| Compound | Symmetry | System | Method | Remark | Result | experimental value |
|---|---|---|---|---|---|---|
| sodium lithium fluoride (NaLi2F3) | P2/m | -0.5% equibiaxial strain in (010) | GGA-PBE | - | average electron effective mass 0.73 m_0 | - |
| tungsten telluride (WTe2) | Pmn21 | -1% strain applied along the [010] axis | GGA-PBE | - | density of states within about 0.4 eV of the Fermi energy 0.271 states/eV per atom | - |
| TiGeO4 | Pmmm | +2% uniaxial strain along [100] | WC | - | hole effective mass mh* harmonically averaged over directions 1.523 m_0 | - |
| Ga2AlP2N | P3m1 | -1% equibiaxial strain in (11-20) | r²SCAN+D3(BJ) | - | strain energy per atom 2.415 meV atom⁻¹; mean in-plane stress (negative in compression) -2.287 GPa | - |
| AlB2-type VB2 | - | -1.6% strain applied along the [1-100] axis | WC | - | density of states within about 0.2 eV of the Fermi energy 0.414 states/eV per atom; ⟨vF⟩ 4.823 10⁵ m/s | - |
| hafnium silver germanide (HfAgGe) | I4/mmm | - | PET-OMat-S (machine-learned potential) | - | bulk modulus B0 114 GPa | - |
| CdZnSeS | Pmm2 | -1% equibiaxial strain in (001) | MACE-MPA-0 (machine-learned potential) | - | average volume per atom 25 A^3/atom | - |
| B2 KBr | - | - | GGA-PBEsol | - | average electron effective mass 0.32 m_0 | KBr (Fm-3m): electron mass 0.7 m_e (polaron mass, cyclotron resonance) |
| titanium gallium nitride (TiGa3N4) | Pm-3m | - | SevenNet-l3i5 (machine-learned potential) | - | ΔEf -0.4 eV/atom | - |
| PtZnAl4 intermetallic | I422 | +1.6% strain applied along the [001] axis | PET-OMAD-S (machine-learned potential) | - | strain energy per atom 1.554 meV atom⁻¹; tension-positive uniaxial stress 1.846 GPa | - |
| TiFeO3 | R3c | +2.4% uniaxial strain along [0001] | PET-OMat-S (machine-learned potential) | - | average volume per atom 11 A^3/atom | unstrained TiFeO3 (R-3): volume 10.53 Å³/atom (diffraction) |
| TaSb | P63/mmc | - | GGA-PBE | - | average volume per atom 23 A^3/atom | - |
| Rb4Ca3CdCl12 | Im-3m | -0.75% uniaxial strain along [001] | DFT-LDA | - | calculated smallest valence-to-conduction band gap at the same k-point 4.446 eV | - |
| Ba-122 (BaFe2As2) | - | +3% equibiaxial strain in (001) | GGA-PBEsol | - | εzz (z normal to the (001) plane) -3.869 % | - |
| HFeO2 | P-1 | pressure: 6 GPa | GGA-PBEsol | - | net magnetization 0.0 μB/atom | - |
| rock-salt CsCl | Fm-3m | pressure: 4 GPa | GW (G0W0 from PBE) | - | calculated bandgap 7.6 eV | CsCl (Pm-3m) at ambient pressure: band gap 8.3 eV |
| Sn2PbSeTe2 | P3m1 | - | HSE06@PBE | doubtful: the step to a band edge, which was taken from another method's bands, may not hold here | calculated smallest valence-to-conduction band gap at the same k-point 0.228 eV | - |
| zirconium vanadium ruthenium silicide (Zr2VRu3Si3) | Amm2 | - | GGA-PBEsol | - | ΔEf -0.8 eV/atom | - |
| rubidium lead cadmium chloride (Rb2PbCdCl6) | P4/mmm | - | rSCAN | - | calculated smallest valence-to-conduction band gap at the same k-point 2.752 eV | - |
| yttrium scandium aluminum nitride (YScAlN3) | P3m1 | - | optB88-vdW | - | softest optical mode frequency at q = 0 (negative if unstable) 139.6 cm⁻¹ | - |
| YTaAg3Ga3 intermetallic | P-4m2 | +1.5% biaxial (110) strain at constant perpendicular cell length | GGA-PBEsol | - | strain energy per atom 5.529 meV atom⁻¹; mean in-plane stress (negative in compression) 3.324 GPa | - |
| ordered W0.5Mo0.5Se2 | P-6m2 | +2% biaxial (0001) strain at constant perpendicular cell length | PBE+D3(BJ) | - | hole effective mass mh* harmonically averaged over directions 0.798 m_0; strain energy per atom 10.66 meV atom⁻¹; mean in-plane stress (negative in compression) 4.268 GPa | - |
| ordered Ni2Sn0.5Si0.5 | P-6m2 | - | GGA-PBE | - | density of states within about 0.2 eV of the Fermi energy 0.609 states/eV per atom | - |
| potassium sodium sulfide (K5NaS3) | P-62m | - | DFT-LDA | - | ΔEf -1.0 eV/atom | - |
| ordered In1.5Al0.5O3 | R3 | +2.4% biaxial (10-10) strain at constant perpendicular cell length | MACE-MPA-0 (machine-learned potential) | - | strain energy per atom 14.62 meV atom⁻¹; mean in-plane stress (negative in compression) 7.749 GPa | - |
| ordered MgS0.5Te0.5 | P-6m2 | - | GGA-PBE | - | average volume per atom 22 A^3/atom | - |
| SiGe | Imm2 | - | MACE-MPA-0 (machine-learned potential) | - | Voigt–Reuss–Hill shear modulus 43.90 GPa; Young's modulus (Voigt–Reuss–Hill average) 110.9 GPa | - |
| Te2GeO6 | P21/c | +3% strain applied along the [001] axis | GGA-PBEsol | - | average volume per atom 15 A^3/atom | unstrained Te2GeO6 (P21/c): volume 14.81 Å³/atom (293 K, diffraction) |
| Ni4SeTe3 | P-6m2 | - | MACE-MPA-0 (machine-learned potential) | - | average volume per atom 18 A^3/atom | - |
| TiSiO4 | C2 | - | GGA-PBE | doubtful | hole effective mass mh* harmonically averaged over directions 1.714 m_0 | - |
| Pt7NiGe3Si5 | Pm | - | GGA-PBE | doubtful: it includes the strain energy of another functional's geometry | ΔEf -0.5 eV/atom | - |
| cubic BaTiO3 | - | -4.5% equibiaxial strain in (001) | r²SCAN0 | - | calculated smallest valence-to-conduction band gap at the same k-point 4.305 eV | unstrained BaTiO3 (Pm-3m): band gap 3.41 eV (thermal gap from high-temperature equilibrium conductivity (above 600 C), conductivity minimum vs PO2) |